Simulation summary

[DFT-r2SCAN] CsCl-type LaAg [Pm-3m]: mean atomic volume = 27.8 Å³ per atom [measured: volume = 26.58 Å³/atom (diffraction)]
[RPBE] Au3Ho [Pmmn, orthorhombic]: mean atomic volume = 20.6 Å³ per atom [measured: volume = 19.13 Å³/atom (diffraction)]
[revPBE] cubic BaO3Ti: elastic stiffness c33 = 262 GPa, elastic stiffness c44 = 115 GPa, elastic stiffness c66 = 115 GPa [measured: C44 = 108 GPa (cubic, single crystal, paraelectric phase)]
[optB86b-vdW] Cl3Y [C2/m, monoclinic]: ΔEf = -2.51 eV/atom [measured: formation enthalpy = -982 kJ/mol (298 K)]